Computed values

Ba3Sn2 in P43212, -1.5% uniaxial strain along [001], other dimensions held
functional: r2SCAN meta-GGA
calculated E_g (direct): 0.803 eV

tetragonal B4La in P4/mbm, #127
functional: r2SCAN meta-GGA
density: 5.394 g/cm3
mean NN distance: 1.977 Å
lattice constant a: 7.319 Å
unit-cell edge length c: 4.187 Å
average nearest-neighbor distance at the 18-coordinate La site: 2.919 Å
experimental value: density 5.44 g/cm³ (UB4 type, X-ray density), a = 7.324, c = 4.181 Å (diffraction)

CdZn3S2Se2 in P3m1
functional: Stillinger-Weber (force field)
volume per atom: 22 Å3/atom

fcc Ru
functional: rSCAN
volume per atom: 14 Å3/atom
experimental value: Ru (P63/mmc): volume 13.55 Å³/atom (diffraction)

tetragonal ordered Cd0.2Zn0.8S in I-4m2, #119
functional: DFT (PBE)
volume per atom: 21 Å3/atom

SeSn, two-dimensional structure
functional: GLLB-SC
calculated E_g (direct): 1.705 eV

hexagonal GeIr3Si2Ti3 in P-62m, #189
functional: DFT (PBE)
density: 10.42 g/cm3
mean NN distance: 2.510 Å
lattice constant a: 6.324 Å
unit-cell edge length c: 3.905 Å
average nearest-neighbor distance at the 12-coordinate Ir site: 2.779 Å

rhombohedral ordered CdSe0.5Te0.5 in R3m, #160
functional: r2SCAN meta-GGA
volume per atom: 32 Å3/atom

zincblende GaP, under biaxial strain of -3% in the (001) plane
functional: DFT (PBE)
minimum optical phonon frequency ω_min at the Γ point (imaginary modes negative): 357.5 cm^-1
average high-frequency dielectric constant: 10.44
isotropically averaged refractive index n(λ → ∞): 3.231
experimental value: unstrained GaP (cubic, F-43m): electronic permittivity 8.8; unstrained GaP (sphalerite, F-43m): refractive index 3.2

hexagonal CoMoRe6 in P-6m2, #187, biaxially strained by +3% in the (11-20) plane, cell otherwise fixed
functional: DFT (PBEsol)
remark: doubtful: the average over energy may be far from the value at the Fermi level itself, and can even change the other way
D(E) averaged from about 0.2 eV below to about 0.2 eV above E_F: 0.925 states/eV per atom

zincblende CSi, uniaxial strain ε = +1% along [001]
functional: MACE-MPA-0 (machine-learned potential)
volume per atom: 11 Å3/atom
experimental value: unstrained CSi (F-43m): volume 10.35 Å³/atom (diffraction)

monoclinic ordered W0.5Mo0.5Si2 in P2, #3, under biaxial strain of -3% in the (001) plane
functional: DFT (PBEsol)
lattice constant a: 4.435 Å
unit-cell edge length b: 7.685 Å
unit-cell edge length c: 6.716 Å
density: 8.535 g/cm3
mean NN distance: 2.533 Å
minimum first-shell distance around Si: 2.516 Å